PBEsol gives ordered Zn<sub>0.2</sub>Cd<sub>0.2</sub>Hg<sub>0.6</sub>S<sub>0.4</sub>Te<sub>0.6</sub> (space group Pm) (biaxially strained by -1% in the (001) plane) a strain energy E<sub>s</sub> of 1.625 meV atom⁻¹ and an average in-plane stress (σ<sub>xx</sub> + σ<sub>yy</sub>)/2 (tensile > 0) of -0.825 GPa.
vdW-DF predicts that α-AuTi (+0.8% uniaxial strain parallel to [001]) has an electronic density of states near the Fermi level (within about 0.2 eV) of 0.545 states/eV per atom and an avg. Fermi velocity v<sub>F</sub> of 3.967 10⁵ m/s.
LMBJ gives HgAgSI (space group Pmma) (biaxially strained by +0.8% in the (001) plane) a m<sub>e</sub>* of 0.37 m_0.
SOGGA gives ordered In<sub>0.5</sub>Ga<sub>0.5</sub>Bi (space group C2/m) (biaxially strained by +1.6% in the (001) plane) an electronic density of states near the Fermi level (within about 0.2 eV) of 0.414 states/eV per atom.
HSE06 predicts that MgHgTe2 (space group Pmn21) has a cell volume per atom of 34.5 Å³ per atom.
PET-MAD-S 1.6+D3(BJ) (machine-learned potential) gives ordered GaI<sub>0.5</sub>Br<sub>0.5</sub> (space group C2/m) (biaxially strained by -1.6% in the (001) plane) a strain energy E<sub>s</sub> of 2.811 meV atom⁻¹ and an average in-plane stress (σ<sub>xx</sub> + σ<sub>yy</sub>)/2 (tensile > 0) of -0.840 GPa.
Experimentally, C32H16O6 (P21/c) at ambient pressure has a volume of 10.56 Å³/atom (diffraction). HSE06+D3(BJ) predicts that C<sub>32</sub>H<sub>16</sub>O<sub>6</sub> (space group P2<sub>1</sub>/c) (P = 2 GPa) has a cell volume per atom of 9.0 Å³ per atom.
r²SCAN gives C14 TiCr2 (space group P63/mmc) an E<sub>form</sub> of 0.10 eV/atom.
WC gives PbGeS<sub>2</sub>O<sub>8</sub> (space group R-3m) (remark: doubtful: it includes the strain energy of another functional's geometry) an E<sub>form</sub> of -1.32 eV/atom.
r²SCAN+D3(BJ) predicts that carbon ditelluride (CTe<sub>2</sub>) (space group Cmce) (P = 0.5 GPa) has a cell volume per atom of 32.2 Å³ per atom.
optB88-vdW gives Al<sub>4</sub>CuIr<sub>5</sub> (space group P4/mmm) (biaxially strained by -1.5% in the (001) plane) an electronic density of states near the Fermi level (within about 0.2 eV) of 0.264 states/eV per atom.
HSE06 gives AlInO<sub>3</sub> (space group R3c) a cell volume per atom of 10.2 Å³ per atom.